| crystal | symmetry | system | functional | remark | result | experiment |
|---|---|---|---|---|---|---|
| Li2WFe3O8 | Cc | - | PBE+U | - | lattice parameter along the a axis 6.009 Å; unit-cell edge length b 10.43 Å; c-axis length 9.800 Å; lattice parameter β (conventional cell) 90.80 deg | - |
| Li2FeO3 | No. 36 | +1% biaxial strain in the (100) plane | DFT-PBEsol | - | lattice parameter along the a axis 8.936 Å; unit-cell edge length b 5.655 Å; c-axis length 5.078 Å; volumetric mass density 3.047 g/cm^3; nearest-neighbor distance averaged over all atoms 1.816 Å; d_min(Li–first shell) 1.958 Å | - |
| Ba2F2ClI | No. 99 | +0.5% uniaxial strain along [110] | DFT-PBEsol | - | lattice parameter along the a axis 4.416 Å; c-axis length 8.062 Å; volumetric mass density 5.017 g/cm^3; nearest-neighbor distance averaged over all atoms 2.868 Å; d_min(I–first shell) 3.530 Å; maximum first-shell I–neighbour separation r_max 4.524 Å | - |
| sodium thioantimonate | No. 217 | +1% uniaxial strain along [111] | DFT-PBEsol | - | lattice parameter along the a axis 7.105 Å; volumetric mass density 2.954 g/cm^3; nearest-neighbor distance averaged over all atoms 2.561 Å; d_min(Na–first shell) 2.903 Å; maximum first-shell Na–neighbour separation r_max 2.940 Å; average lateral strain -0.427 % | unstrained Na3SbS4 (I-43m): a = 7.191 Å (powder XRD) |
| PbHfO2S | P4/mmm | at 5 GPa | DFT-PBE | - | lattice parameter along the a axis 4.097 Å; c-axis length 5.092 Å; volumetric mass density 8.738 g/cm^3; nearest-neighbor distance averaged over all atoms 2.318 Å; d_min(S–first shell) 2.546 Å; maximum first-shell S–neighbour separation r_max 2.897 Å | - |
| Pb2HfZrO6 | No. 123 | - | DFT-PBEsol | - | lattice parameter along the a axis 4.125 Å; c-axis length 8.252 Å; volumetric mass density 9.227 g/cm^3; nearest-neighbor distance averaged over all atoms 2.228 Å | - |
| Ba2ZrTiO6 | No. 123 | - | DFT-r2SCAN | - | lattice parameter along the a axis 5.784 Å; c-axis length 4.127 Å; volumetric mass density 6.130 g/cm^3; nearest-neighbor distance averaged over all atoms 2.187 Å | - |
| Ba2YPaO6 | No. 225 | at 2.5 GPa | DFT-r2SCAN | - | lattice parameter along the a axis 8.744 Å; volumetric mass density 6.862 g/cm^3; nearest-neighbor distance averaged over all atoms 2.350 Å | Ba2YPaO6 (Fm-3m) at ambient pressure: a = 8.718 Å (X-ray powder camera) |
| CsLiClBr | No. 160 | at 1.5 GPa | DFT-PBE | - | lattice parameter along the a axis 4.178 Å; c-axis length 22.76 Å; volumetric mass density 3.694 g/cm^3; nearest-neighbor distance averaged over all atoms 2.916 Å; d_min(Br–first shell) 2.788 Å; maximum first-shell Br–neighbour separation r_max 2.788 Å | - |
| GaAl3O6 | No. 8 | +1% uniaxial strain along [100] | DFT-PBE | - | lattice parameter along the a axis 12.22 Å; unit-cell edge length b 2.976 Å; c-axis length 5.706 Å; volumetric mass density 4.065 g/cm^3; nearest-neighbor distance averaged over all atoms 1.812 Å; d_min(O–first shell) 1.774 Å | - |
| lithium niobite (LiNbO2) | - | at 4.5 GPa | DFT-r2SCAN | - | lattice parameter along the a axis 2.885 Å; c-axis length 10.29 Å; volumetric mass density 5.904 g/cm^3; nearest-neighbor distance averaged over all atoms 2.094 Å; d_min(Li–first shell) 2.083 Å; maximum first-shell Li–neighbour separation r_max 2.083 Å | LiNbO2 (P63/mmc) at ambient pressure: a = 2.9, c = 10.46 Å (experimental value quoted from earlier work) |
| monoclinic tungsten trioxide | No. 14 | - | DFT-PBE | doubtful: the cell's symmetry or starting geometry may have kept it from a lower structure | lattice parameter along the a axis 7.731 Å; unit-cell edge length b 7.569 Å; nearest-neighbor distance averaged over all atoms 1.814 Å; d_min(O–first shell) 1.787 Å; maximum first-shell O–neighbour separation r_max 1.965 Å | a = 7.297, b = 7.528, c = 7.68 Å (monoclinic, powder, P21/n setting, XRD Rietveld refinement, on the paper's own axes) |
| Sc3AlGaN5 | No. 44 | +1.5% biaxial strain in the (010) plane | DFT-PBE | - | lattice parameter along the a axis 3.137 Å; unit-cell edge length b 4.410 Å; c-axis length 15.57 Å; volumetric mass density 4.649 g/cm^3; nearest-neighbor distance averaged over all atoms 2.162 Å; d_min(Ga–first shell) 2.127 Å | - |
| MoRu3 | P-6m2 | - | DFT-PBE | - | lattice parameter along the a axis 2.744 Å; c-axis length 8.740 Å; volumetric mass density 11.63 g/cm^3; nearest-neighbor distance averaged over all atoms 2.680 Å | - |
| Ba3MnVO7 | No. 107 | - | PBE+U | - | lattice parameter along the a axis 4.038 Å; c-axis length 21.10 Å | - |
| HfAgGa2 | No. 123 | +3% biaxial strain in the (001) plane | DFT-r2SCAN | - | lattice parameter along the a axis 4.301 Å; c-axis length 3.804 Å; volumetric mass density 10.05 g/cm^3; nearest-neighbor distance averaged over all atoms 2.871 Å; d_min(Hf–first shell) 2.871 Å; maximum first-shell Hf–neighbour separation r_max 3.041 Å | - |
| PtNi3 | No. 47 | +1.6% uniaxial strain along [010] | DFT-PBEsol | - | lattice parameter along the a axis 2.586 Å; unit-cell edge length b 3.574 Å; c-axis length 5.078 Å; volumetric mass density 13.13 g/cm^3; nearest-neighbor distance averaged over all atoms 2.467 Å; d_min(Ni–first shell) 2.409 Å | - |
| NiGa2Se4 | I-42m | -0.5% biaxial strain in the (001) plane | DFT-PBE | - | lattice parameter along the a axis 5.427 Å; c-axis length 11.52 Å; volumetric mass density 5.031 g/cm^3; nearest-neighbor distance averaged over all atoms 2.399 Å; d_min(Se–first shell) 2.373 Å; maximum first-shell Se–neighbour separation r_max 2.462 Å | - |
| In4PAsSb2 | No. 156 | -1.5% biaxial strain in the (0001) plane | DFT-r2SCAN | - | lattice parameter along the a axis 4.367 Å; c-axis length 14.73 Å; volumetric mass density 5.521 g/cm^3; nearest-neighbor distance averaged over all atoms 2.669 Å; d_min(In–first shell) 2.561 Å; maximum first-shell In–neighbour separation r_max 2.838 Å | - |
| Hf2ZrTiO8 | No. 25 | +3% uniaxial strain along [100] | DFT-PBE | - | lattice parameter along the a axis 4.084 Å; unit-cell edge length b 3.954 Å; c-axis length 10.26 Å; volumetric mass density 6.255 g/cm^3; nearest-neighbor distance averaged over all atoms 2.034 Å; d_min(Hf–first shell) 2.046 Å | - |
| Ir5CoAl6 | No. 65 | - | DFT-PBE | - | lattice parameter along the a axis 4.241 Å; unit-cell edge length b 12.73 Å; c-axis length 5.971 Å; volumetric mass density 12.18 g/cm^3; nearest-neighbor distance averaged over all atoms 2.563 Å | - |
| Ti4C3N | No. 166 | -1.2% biaxial strain in the (0001) plane | DFT-PBEsol | - | lattice parameter along the a axis 2.987 Å; c-axis length 29.77 Å; volumetric mass density 5.231 g/cm^3; nearest-neighbor distance averaged over all atoms 2.110 Å; d_min(N–first shell) 2.134 Å; maximum first-shell N–neighbour separation r_max 2.134 Å | - |
| GeSi3O8 | No. 12 | at 6 GPa | DFT-PBEsol | - | lattice parameter along the a axis 8.415 Å; unit-cell edge length b 5.451 Å; c-axis length 4.221 Å; volumetric mass density 4.887 g/cm^3; nearest-neighbor distance averaged over all atoms 1.772 Å; d_min(O–first shell) 1.756 Å | - |
| Ge3Sn | P21/m | -0.8% biaxial strain in the (001) plane | DFT-r2SCAN | - | lattice parameter along the a axis 6.823 Å; unit-cell edge length b 4.101 Å; c-axis length 7.286 Å; volumetric mass density 5.483 g/cm^3; nearest-neighbor distance averaged over all atoms 2.513 Å; d_min(Sn–first shell) 2.581 Å | - |
| scandium oxide | No. 164 | +1.2% uniaxial strain along [11-20] | DFT-PBEsol | - | lattice parameter along the a axis 3.347 Å; c-axis length 5.547 Å; volumetric mass density 4.211 g/cm^3; nearest-neighbor distance averaged over all atoms 2.086 Å; d_min(Sc–first shell) 2.026 Å; maximum first-shell Sc–neighbour separation r_max 2.414 Å | unstrained Sc2O3 (Ia-3): density 3.864 g/cm³ (powder, given as specific gravity) |
| VW2MoSi8 | No. 123 | - | DFT (LDA) | - | lattice parameter along the a axis 3.162 Å; c-axis length 15.53 Å; volumetric mass density 7.902 g/cm^3; nearest-neighbor distance averaged over all atoms 2.547 Å | - |
| TaVSe5 | No. 107 | - | DFT-PBEsol | - | lattice parameter along the a axis 6.576 Å; c-axis length 11.69 Å; volumetric mass density 4.117 g/cm^3; nearest-neighbor distance averaged over all atoms 2.332 Å; d_min(Ta–first shell) 2.358 Å; maximum first-shell Ta–neighbour separation r_max 2.454 Å | - |
| Zn2SSe | No. 31 | - | DFT-PBE | - | lattice parameter along the a axis 3.953 Å; unit-cell edge length b 7.916 Å; c-axis length 5.580 Å; volumetric mass density 4.598 g/cm^3; nearest-neighbor distance averaged over all atoms 2.387 Å | - |
| KLiO8I2 | No. 166 | at 2.5 GPa | DFT-PBEsol | - | lattice parameter along the a axis 5.628 Å; c-axis length 19.06 Å; volumetric mass density 4.076 g/cm^3; nearest-neighbor distance averaged over all atoms 1.890 Å; d_min(Li–first shell) 2.293 Å; maximum first-shell Li–neighbour separation r_max 2.293 Å | - |
| PtAuSn8 | No. 21 | -2.4% biaxial strain in the (010) plane | DFT-PBE | - | lattice parameter along the a axis 6.476 Å; unit-cell edge length b 12.07 Å; c-axis length 6.407 Å; volumetric mass density 8.901 g/cm^3; nearest-neighbor distance averaged over all atoms 2.830 Å; d_min(Au–first shell) 2.886 Å | - |
| CdHgTe2 | No. 160 | +3% uniaxial strain along [0001] | DFT-PBEsol | - | lattice parameter along the a axis 4.555 Å; c-axis length 23.13 Å; volumetric mass density 6.811 g/cm^3; nearest-neighbor distance averaged over all atoms 2.819 Å; d_min(Cd–first shell) 2.813 Å; maximum first-shell Cd–neighbour separation r_max 2.837 Å | - |
| SiGe | No. 11 | -2% biaxial strain in the (001) plane | DFT-PBEsol | - | lattice parameter along the a axis 5.423 Å; unit-cell edge length b 3.845 Å; c-axis length 7.933 Å; volumetric mass density 4.045 g/cm^3; nearest-neighbor distance averaged over all atoms 2.356 Å; d_min(Si–first shell) 2.336 Å | - |